First-principles data

With mBJ, we obtain for aluminium antimonide (AlSb) in F$\bar{4}$3m, no. 216 (ε$_{biax}$ = +1.5% in the (110) plane) a computed minimum direct band gap of 1.907 eV. Experimentally, unstrained AlSb (F-43m) has a smallest direct gap of 2.22 eV (300 K, optical). Calculations on Ru$_{3}$TaTi$_{2}$ in P4/mmm, no. 123 with vdW-DF-cx yield a computed VBM–CBM gap of 0.00 eV. With PBEsol, we obtain for A15 GaNb$_{3}$ an average volume per atom of 16.8 Å^3/atom. In experiments on GaNb3 (Pm-3n), the volume is 17.21 Å³/atom (diffraction). Calculations on PdAg$_{3}$Mg$_{4}$Sb$_{4}$ in P$\bar{4}$3m, no. 215 with PBEsol yield an average volume per atom of 22.0 Å^3/atom. With LDA, we obtain for γ-magnesium silver antimonide a density of electronic states g(E) within roughly 0.2 eV on either side of the Fermi level of 0.159 states/eV per atom and an average v$_{F}$ of 7.298 10⁵ m/s. Calculations on ScGaN2 in P3m1 with PBEsol yield a θ$_{D}$ from the mean sound velocity of 505.9 K. Calculations on B2 IrSc in Pm$\bar{3}$m, no. 221 with PET-OMAD-S (machine-learned potential) yield an E$_{form}$ of -1.01 eV atom⁻¹. As measured, IrSc (Pm-3m) has a formation enthalpy of -0.93 eV per atom (give or take 0.031, by direct synthesis calorimetry). With r2SCAN, we obtain for β-trilithium nitride an average electron effective mass of 0.35 m₀. Calculations on W$_{2}$TaTi in P4/mmm, no. 123 with EAM (force field) (remark: without LO-TO splitting) yield a maximum zone-center phonon frequency (no LO-TO splitting) of 273 cm^-1. Calculations on GaBP$_{2}$ in R3m, no. 160 with PBE+D3(BJ) yield a C$_{13}$ of 47.54 GPa, a C$_{33}$ of 284.4 GPa, a C$_{44}$ of 73.33 GPa, a Voigt-Reuss-Hill Poisson ratio ν$_{VRH}$ of 0.201, an empirically predicted hardness H$_{V}$ of 12.24 GPa and a longitudinal sound velocity v$_{l}$ (polycrystalline) of 7.563 km s⁻¹. Calculations on cubic potassium metatantalate (ε$_{biax}$ = -2.4% in the (001) plane) with PBEsol yield an average volume per atom of 12.2 Å^3/atom. When unstrained KTaO3 (Pm-3m) is measured, the volume is 12.69 Å³/atom (298 K, diffraction). With PBE, we obtain for vanadium(II) selenide (VSe) in P6$_{3}$/mmc, no. 194 (remark: not the ground state) a density of electronic states g(E) within roughly 0.2 eV on either side of the Fermi level of 0.745 states/eV per atom, an average v$_{F}$ of 2.693 10⁵ m/s, a spin polarisation of the electronic states near the Fermi level of 51.22 % and a maximum atom-resolved spin moment of 2.013 μB. Calculations on rocksalt sodium iodide with PBEsol yield a lattice parameter a of 6.408 Å, a density ρ of 3.783 g/cm³, an avg. NN distance r$_{NN}$ of 3.204 Å and an average distance between I and its 6 nearest neighbours of 3.204 Å. In experiments on it, a = 6.46 Å (rock-salt (B1), 298 K) and the density is 3.667 g/cm³ (NaCl type, 293 K, X-ray). Calculations on Zr2VCN2 in P3m1 with PET-MAD-S 1.6 (machine-learned potential) yield a shear modulus (VRH average) of 148.5 GPa, a VRH-averaged elastic modulus E of 366.7 GPa, a C$_{11}$ of 417.6 GPa, a C$_{12}$ of 136.0 GPa, a C$_{13}$ of 141.8 GPa and a C$_{33}$ of 401.1 GPa. With r2SCAN, we obtain for In$_{2}$Li$_{3}$ in R$\bar{3}$m, no. 166 a density of electronic states g(E) within roughly 0.2 eV on either side of the Fermi level of 0.201 states/eV per atom. With LAK, we obtain for Ni$_{2}$YSi$_{2}$ in I4/mmm, no. 139 a density of electronic states g(E) within roughly 0.2 eV on either side of the Fermi level of 0.630 states/eV per atom. With PBEsol, we obtain for BN in F-43m (-1.2% uniaxial strain along [110]) an average electron effective mass of 0.38 m₀. Calculations on GaBNP in P3m1 (+3.6% biaxial strain in the (0001) plane) with PBE (remark: doubtful: the gap is so narrow that the bands may be inverted) yield an average electron effective mass of 0.20 m₀. Calculations on antifluorite disodium telluride (ε_[110] = +1.6%, uniaxial) with PBEsol yield a density ρ of 3.013 g/cm³, an avg. NN distance r$_{NN}$ of 3.130 Å, a minimum distance from Te to its nearest neighbors of 3.130 Å, a first-shell Te bond distance (max.) of 3.158 Å and an avg. transverse strain ε$_{T}$ of -0.395 %. When unstrained Na2Te (Fm-3m) is measured, the density is 2.9 g/cm³. With PBEsol, we obtain for caesium silver bismuth chloride double perovskite in Fm$\bar{3}$m, no. 225 an average volume per atom of 30.4 Å^3/atom. Measurements on Cs2AgBiCl6 (Fm-3m) find a volume of 31.43 Å³/atom (293 K, diffraction). With PBEsol, we obtain for InPdAu in F$\bar{4}$3m, no. 216 a lowest q = 0 optical phonon frequency ν$_{opt}$ (minus sign if imaginary) of 113.7 cm^-1. Calculations on rocksalt hafnium(III) nitride with LDA yield a B$_{0}$ of 309 GPa. In the lab, it shows a bulk modulus of 260 GPa. Calculations on ordered In$_{0.5}$Ga$_{0.5}$N in P3m1, no. 156 (ε$_{biax}$ = -3% in the (0001) plane) with PBE yield a strain-induced change in total energy of 23.51 meV/atom and a half-trace of the in-plane stress tensor (compression negative) of -9.374 GPa. With PET-OMAD-S (machine-learned potential), we obtain for antifluorite dilithium selenide (ε_[001] = -0.8%, uniaxial) a strain-induced change in total energy of 0.183 meV/atom and a σ (uniaxial, tension positive) of -0.428 GPa. With PBEsol, we obtain for aluminium orthophosphate (AlPO$_{4}$) in I$\bar{4}$, no. 82 a lowest q = 0 optical phonon frequency ν$_{opt}$ (minus sign if imaginary) of 112.6 cm^-1. Calculations on AlB2-type tantalum diboride in P6/mmm, no. 191 with PBE yield an average volume per atom of 9.1 Å^3/atom. As measured, it has a volume of 8.90 Å³/atom (diffraction). Calculations on B2 AuMg in Pm$\bar{3}$m, no. 221 with PBEsol yield an average volume per atom of 17.3 Å^3/atom. When it is measured, the volume is 17.31 Å³/atom (diffraction). With PBE, we obtain for B2 AuLu (ε$_{biax}$ = +3% in the (001) plane) (remark: doubtful) a strain-induced change in total energy of 20.41 meV/atom. With PET-OMAD-S+D3(BJ) (machine-learned potential), we obtain for β-cristobalite silicon(IV) oxide in I$\bar{4}$2d, no. 122 (ε_[001] = +2%, uniaxial) an average lattice thermal conductivity at room temperature of 14.95 W/m·K, a κ$_{L}$ perpendicular to c at room temperature of 15.23 W/m·K, a κ$_{L}$,c(300 K) of 14.38 W/m·K and a Tr(κ$_{L}$)/3 at room temperature with zero isotopic mass variance of 14.97 W/m·K. Experimentally, unstrained SiO2 (amorphous, fused silica (transparent)) has a thermal conductivity of 1.38 W/(m K). Experimentally, unstrained SiO2 (quartz, P3121) has a thermal conductivity of 6.2 W/(m K) (in the basal plane) and a thermal conductivity of 11.1 W/(m K) (single crystal, along c, 311 K, high vacuum apparatus). Calculations on MoZrSi$_{2}$ in R$\bar{3}$m, no. 166 with PBEsol yield a B$_{0}$ of 150 GPa. Calculations on rocksalt lead monotelluride in Fm$\bar{3}$m, no. 225 with GW (G₀W₀@PBE) yield a computed VBM–CBM gap of 1.07 eV. In the lab, it shows a band gap of 0.19 eV (rock salt, 4 K, earlier experiment). Calculations on 2H-SiC in P63mc (at 6 GPa) with PBEsol yield a volumetric strain of -2.530 %.